With PET-OMAD-S (machine-learned potential), we obtain for In₅N₄P (R3m) an E_form of 0.05 eV per atom.
With r2SCAN+SOC, we obtain for the (100) surface plane of YLaBC₂ (I4mm) (7.5 Å thick) a calculated electronic band gap of 0.00 eV.
With HSE06 hybrid DFT, we obtain for the (010) surface plane of MnMo₂V₆ (C2/m) (4.3 Å thick) a density of states within about 0.2 eV of the Fermi energy of 0.924 states/eV per atom.
Calculations on rhombohedral BN with DD-r2SCANH yield a calculated maximum gap around the Fermi energy of 6.555 eV and a calculated energy gap between occupied and unoccupied states of 6.555 eV. Experiment gives it an optical gap of 5.95 eV (3-layer polytype, 8 K, micro-photoluminescence).
With HSE06 hybrid DFT, we obtain for neutral antisite In on the Al sublattice (InAl) (site 2 of 2) in Al₂In₂ScN₅ (Cm) (30-atom supercell, referenced to the pure elements) (remark: doubtful: it includes the strain energy of another functional's geometry) a formation enthalpy of 3.00 eV.
With PET-OMAD-S (machine-learned potential), we obtain for the (110) surface plane of AuNb₂Ta₃ (P4/mmm) (9.4 Å thick) a specific surface energy of 2.17 J m-2.
With r2SCAN meta-GGA, we obtain for Bi substituting for In (BiIn) in In₂Ba₄O (I4₁/amd) (1-in-8 replacement) a c-axis lattice parameter of 31.52 Å, an average distance from the dopant site to its 12 nearest neighbors of 3.853 Å and a per-atom volume change ΔV/V_0 of 1.079 %.
With r2SCAN meta-GGA, we obtain for neutral antisite Co on the Si sublattice (CoSi) (site 2 of 3) in WCo₂Si₃ (P4̄m2) (24 atoms per supercell) (remark: doubtful: the moment doesn't fit the electron count, so bands are partly filled on this k-mesh) a total magnetization of the cell of 2.485 Bohr magnetons and a largest on-site spin moment of 1.985 Bohr magnetons.